zinc blende GaP by MACE-MPA-0 (machine-learned potential) -> hardness (Vickers, empirical estimate) 6.224 GPa, polycrystalline P-wave velocity 5.810 km/s, transverse sound velocity vt of the polycrystalline aggregate 3.209 km/s, Debye temperature derived from elastic moduli 386.5 K [experiment: Knoop hardness = 9 GPa, longitudinal speed of sound = 6.32 km/s (298 K), transverse speed of sound = 3.75 km/s, Debye temperature = 460 K (zincblende, 0 K)]
HfTiZr2O8 (space group P-1, no. 2), (001) biaxial strain, ε = +3% by PBEsol -> average volume per atom 12.4 Å3/atom
CoNiGeSi (space group P21/m) by PBE -> DOS within ~0.2 eV of EF 0.391 states/eV per atom
Na2TiMoO6 (space group P4/mmm, no. 123) by PBE -> C44 68.94 GPa
VWN2 (space group P3m1) by PBEsol -> average volume per atom 11.1 Å3/atom
Nb2MoWS8, sheet by PBE -> lattice constant a 3.264 Å, lattice constant b 11.35 Å, average distance from each atom to its closest neighbor 2.439 Å, vertical distance between the top and bottom atoms 3.162 Å, minimum first-shell coordination distance d_min of W 2.424 Å, distance from W to its farthest first-shell neighbor 2.428 Å
Y2GeSiO7 (space group C2/m), C2/m order with 0% unlike pairs by PBEsol -> volumetric mass density 4.379 g/cm3, average distance from each atom to its closest neighbor 1.789 Å, lattice constant a 10.68 Å, lattice constant b 9.035 Å, c 6.917 Å, interaxial angle β in the conventional cell 117.5 deg
SrHf5 (space group P2/m), +0.75% uniaxial strain along [010] by PBEsol -> DOS within ~0.2 eV of EF 1.231 states/eV per atom, strain energy 0.489 meV per atom, stress along the uniaxial loading direction (positive for tension) 0.872 GPa
SrTiSi2 (space group Pmc21) by PBEsol -> distance from Si to its farthest first-shell neighbor 2.626 Å
ScLaAl2O6 (space group P-3m1, no. 164) by HSE06 -> calculated Eg 5.08 eV
fcc Zr by rev-vdW-DF2 -> DOS within ~0.2 eV of EF 1.525 states/eV per atom, average Fermi velocity 4.802 10⁵ m/s
TiFePt2Ni4 (space group Pmmm, no. 47) by PET-OMat-S (machine-learned potential) -> Voigt–Reuss–Hill shear modulus 97.45 GPa, Young's modulus E in the Hill approximation 250.6 GPa, Poisson's ratio (Hill) 0.286, polycrystalline P-wave velocity 5.222 km/s, transverse sound velocity vt of the polycrystalline aggregate 2.860 km/s, Debye temperature derived from elastic moduli 407.0 K
NbWO5 (space group Amm2, no. 38) by PBEsol -> volumetric mass density 6.287 g/cm3, average distance from each atom to its closest neighbor 1.914 Å, lattice constant a 3.825 Å, lattice constant b 3.806 Å, c 12.95 Å, average nearest-neighbor distance at the 5-coordinate Nb site 1.943 Å
AlGa5N6 (space group Amm2), at 1 GPa by rev-vdW-DF2 -> lattice constant a 5.904 Å, lattice constant b 3.204 Å, c 16.64 Å, volumetric mass density 4.849 g/cm3, average distance from each atom to its closest neighbor 1.845 Å, average nearest-neighbor distance at the 3-coordinate Ga site 1.855 Å
HfNb2TiC4 (space group C2/m, no. 12), (001) biaxial strain, ε = -1.2% by PBE -> DOS within ~0.2 eV of EF 0.310 states/eV per atom, strain energy 6.356 meV per atom, direction-averaged in-plane stress σip (positive for tension) -7.698 GPa
hexagonal WC (space group P-6m2, no. 187), (0001) biaxial strain, ε = -2% by PET-OMat-S (machine-learned potential) (remark: without LO-TO splitting) -> highest optical phonon frequency at Γ 634 cm-1
PbO, 2D slab, both in-plane lattice constants changed by +1% by PBE -> calculated direct band gap 2.426 eV
RuO2 (space group I41/amd) by PBE -> average volume per atom 12.4 Å3/atom [experiment: RuO2 (P42/mnm): volume = 10.45 Å³/atom (diffraction)]
MnNbS4 (space group Amm2, no. 38), (100) biaxial strain, ε = +2.4% by LDA -> maximum spin magnetic moment on a single atom 2.339 μ_B
PbSiGe2 (space group P3m1, no. 156), at 1.5 GPa by TPSS -> electronic density of states at the Fermi level N(EF) 0.211 states/eV per atom, average Fermi velocity 4.458 10⁵ m/s
FeCo2Pt (space group Pmm2, no. 25) by PBEsol -> DOS within ~0.2 eV of EF 0.912 states/eV per atom, spin polarization P close to the Fermi level -56.76 %, maximum spin magnetic moment on a single atom 2.698 μ_B
SnGeSe2 (space group R-3m) by LDA -> average volume per atom 23.3 Å3/atom
Mn2Pd3Ag3 (space group I4mm, no. 107) by SevenNet-l3i5 (machine-learned potential) -> C44 44.76 GPa
CaSbBr (space group Fdd2, no. 43) by PBEsol -> formation energy -0.89 eV atom⁻¹
Ga2SeTe2 (space group R-3m, no. 166) by MACE-MPA-0 (machine-learned potential) (remark: doubtful: it includes the strain energy of another functional's geometry) -> formation energy -0.25 eV atom⁻¹
TiTa2NbC4 (space group P2/m, no. 10) by RPBE -> DOS within ~0.2 eV of EF 0.344 states/eV per atom
SnSi3O8 (space group Cmmm, no. 65) by PET-MAD-S 1.6+D3(BJ) (machine-learned potential) -> average volume per atom 8.7 Å3/atom
Li2TaNbO6 (space group R3, no. 146), (0001)-plane biaxial strain: +1.5%, cell clamped out of plane by PBE -> average distance from each atom to its closest neighbor 1.955 Å, minimum first-shell coordination distance d_min of Nb 1.904 Å, distance from Nb to its farthest first-shell neighbor 2.138 Å
PdFe2 (space group C2/m) by revTPSS (remark: not the ground state) -> net spin moment 0.00 μ_B/atom
NiAg (space group Pm-3m, no. 221) by PBEsol -> average Fermi velocity 2.320 10⁵ m/s, maximum spin magnetic moment on a single atom 0.181 μ_B, ΔE (vs. Cmmm phase) -23.99 meV per atom
SnSb (space group P6/mmm, no. 191) by r2SCAN -> lattice constant a 3.248 Å, c 6.161 Å, volumetric mass density 7.093 g/cm3, average distance from each atom to its closest neighbor 3.080 Å, minimum first-shell coordination distance d_min of Sb 3.080 Å, distance from Sb to its farthest first-shell neighbor 3.248 Å [experiment: SnSb (phase not stated): density = 6.94 g/cm³]
HfTaC2 (space group Pm, no. 6) by rev-vdW-DF2 (remark: doubtful: it includes the strain energy of another functional's geometry) -> formation energy -0.91 eV atom⁻¹